Calculated properties

PBEsol gives Co1 Ga1 Y1 in Pnma, no. 62 a ΔHf of -0.53 eV per atom. HSE06 predicts that Ca2InPN4 in Pmn21 has a net magnetic moment μ of 0.00 μ_B/atom. RPA on RPBE's orbitals, for r2SCAN's lowest face gives corundum (Al2O3) a surface energy in the random phase approximation of 1.94 J/m^2. RPBE predicts that La3Pd4P4 in Immm has a RPBE adsorption energy difference ΔE_H − ΔE_CO of 0.48 eV. r2SCAN+D3 gives the (100) facet of As1 Se4 Te1 in C2/m, no. 12 a surface energy γ of 0.20 J/m^2. r2SCAN gives the (001) facet of Ag1 Ir4 Sc5 in P4/mmm, no. 123 a surface energy γ of 1.22 J/m^2. r2SCAN gives N1 Ti6 in P-31m, no. 162 a bulk modulus of 140 GPa. r2SCAN predicts that Sb2 Sc3 Te1 in Immm, no. 71 has a crystallographic density Dx of 5.50 g cm⁻³, a formation energy ΔEcp relative to the most competing phases of 15 meV atom⁻¹, a crystal binding energy relative to isolated atoms of 4.45 eV per atom and a Fermi-level density of states of 0.38 per eV per atom. r2SCAN+U gives a neutral O vacancy in Mn3V2Si3O12 in Ia-3d (O-rich) an E_form of 5.88 eV. r2SCAN+U gives the (121) facet of Mg3 O4 V1 in P2/c, no. 13 an ionization potential of 2.50 eV. the study of a defect (r2SCAN+rVV10, along one configuration coordinate) predicts that the P_S defect in α-As4S4 has a total Huang-Rhys (HR) factor of the defect centre of 24.4 and a room-temperature linewidth of the acceptor emission band of 0.39 eV. r2SCAN+rVV10 gives Ca5 O6 Zn1 in C2, no. 5 a crystallographic density Dx of 3.84 g cm⁻³, a formation energy ΔEcp relative to the most competing phases of 51 meV atom⁻¹ and a crystal binding energy relative to isolated atoms of 5.45 eV per atom. r2SCAN+rVV10 gives the (010) surface of Pr2InTe in Cmcm a vacuum work function of 3.50 eV. r2SCAN predicts that Rh3 Sn2 Tb1 in P-3m1, no. 164 (remark: 4f levels left out) has a calculated VBM–CBM gap of 0.00 eV. r2SCAN gives Ag2 Hg1 S2 Se2 Sn1 in C2, no. 5 a clamped-ion permittivity ε∞ computed with the r2SCAN functional of 10.11. r2SCAN predicts that Mg1 P1 Sb1 Si1 in I212121, no. 24 has a clamped-ion permittivity ε∞ computed with the r2SCAN functional of 9.60. r2SCAN+rVV10 predicts that MoSi2-type Zr2Pd in I4/mmm has a shear modulus of 52 GPa and a Young's modulus of elasticity of 138 GPa. HSE06 predicts that MgZn7O8 in P3m1 has a calculated VBM–CBM gap of 2.82 eV. HSEsol predicts that Br40 Hg7 Pb1 Tl24 in I-4m2, no. 119 has a calculated band gap including spin-orbit coupling of 2.46 eV, a crystallographic density Dx of 7.02 g cm⁻³ and a formation energy ΔEcp relative to the most competing phases of 28 meV atom⁻¹. HSEsol predicts that La2Sn2O7 pyrochlore has a net magnetic moment μ of 0.00 μ_B/atom. r2SCAN+rVV10 gives Ag3 Mg4 Rh1 in P4/mmm, no. 123 a mean atomic volume of 16.9 Å³ per atom. optB86b-vdW gives Se3 Zr1 in P21/m, no. 11 a ΔHf of -1.10 eV per atom. r2SCAN gives Co1 Ni5 Ti2 in Cmcm, no. 63 a bulk modulus of 207 GPa. r2SCAN predicts that the (21-30) surface of HfTi2 in P6/mmm has a surface energy γ of 2.22 J/m^2. r2SCAN+rVV10 predicts that Bi1 In1 Nb6 in Pm-3, no. 200 has a largest local moment of 0.07 μB, a magnetic polarization J of 0.06 T and an abs((N_↑ − N_↓)/(N_↑ + N_↓)) at EF of 11 %. HSE06 gives Sr2PbO4 in Pbam a ΔHf of -2.05 eV per atom. In experiments on Sr2PbO4 (Pbam), the formation enthalpy is -1565 kJ/mol (powder, 298.15 K, isoperibol solution calorimetry in 6M HCl). r2SCAN predicts that Co1 Ge4 Ni3 in P21/m, no. 11 has a bulk modulus of 157 GPa. r2SCAN gives the (001) facet of Au3 Ba6 Rh1 in P21/c, no. 14 an adsorption energy E_ads of H at the r2SCAN level of -0.70 eV, a ΔE_CO* (r2SCAN) of -1.936 eV and a r2SCAN adsorption energy of H relative to that of CO of 1.24 eV. r2SCAN+U predicts that the V_Ni^0 defect in As1 Ni1 O3 in P-31m, no. 162 has a vacancy-induced Δμ_tot of 1.96 μB. r2SCAN gives Ir4 Si1 Zn3 in Im-3m, no. 229 a root mean square Fermi velocity of 8.87 10⁵ m/s, a Drude plasma frequency for E ∥ a of 6.02 eV, a b-axis plasma frequency of 6.02 eV and a ħω_p,c of 6.02 eV. r2SCAN gives the (112) surface of Pt5GaP in P4/mmm a surface energy γ of 1.47 J/m^2. QSGW with the vertex gives Ba1 Hf4 N6 in Cmcm, no. 63 a quasiparticle band gap from QSGW including vertex corrections of 1.73 eV and a vertex-corrected QSGW direct band gap of 1.73 eV.